First-principles data

CrAl12 in Im-3, #204
functional: DFT-PBEsol
near-Fermi-level density of states (DOS, window half-width ≈ 0.4 eV): 0.401 states/eV per atom
polycrystalline shear modulus in the Voigt-Reuss-Hill approximation: 59.70 GPa
Young's modulus E in the Hill approximation: 147.9 GPa
single-crystal elastic constant C11: 174.4 GPa
single-crystal elastic constant C12: 54.30 GPa
single-crystal elastic constant C44: 59.45 GPa

Ga7N2P2Sb3 in R3m, #160
functional: WC
near-Fermi-level density of states (DOS, window half-width ≈ 0.4 eV): 0.119 states/eV per atom

Ca2FeO3Cl in P4/nmm, +1% biaxial strain in the (001) plane
functional: DFT-PBEsol
near-Fermi-level density of states (DOS, window half-width ≈ 0.4 eV): 0.389 states/eV per atom
spin polarisation near the Fermi level: -68.97 %
highest spin magnetic moment among all atomic sites: 3.421 μ_B
energy difference ΔE with respect to the unstrained lattice: 1.319 meV/atom
mean in-plane stress σ_∥ (positive = tensile): 1.948 GPa
experiment: Ca2FeO3Cl (P4/nmm): ordered moment = 3.89 μB (for Fe, at 4 K, by neutron diffraction, on a powder)

BaSn6 in Cmcm, #63
functional: vdW-DF2
near-Fermi-level density of states (DOS, window half-width ≈ 0.4 eV): 0.348 states/eV per atom

La2Co2SiGeP2 in P2_1/m, #11, FM spin arrangement
functional: DFT-PBEsol
near-Fermi-level density of states (DOS, window half-width ≈ 0.4 eV): 0.622 states/eV per atom
highest spin magnetic moment among all atomic sites: 0.000 μ_B

La2CuO4 in Cmce
functional: vdW-DF3-opt2
near-Fermi-level density of states (DOS, window half-width ≈ 0.4 eV): 0.149 states/eV per atom

TiNb2Ru4Al in R3m, #160, ordered, space group R3m, 50% unlike pairs
functional: DFT-r2SCAN
near-Fermi-level density of states (DOS, window half-width ≈ 0.4 eV): 0.484 states/eV per atom
total energy with respect to the R-3m configuration with 100% unlike-atom pairs: 12.88 meV/atom

Ir4CuNi3 in Fmm2, #42
functional: BLYP
near-Fermi-level density of states (DOS, window half-width ≈ 0.4 eV): 1.306 states/eV per atom